Crystal; Symmetry; experiment; Method; Atomic volume [Å³ per atom]
Na2La2Ti3O10; I4/mmm, #139; volume 12.36 Å³/atom (diffraction); PBE; 12.7
Zn2AlCr3Se8; R-3m, #166; -; r2SCAN; 21.0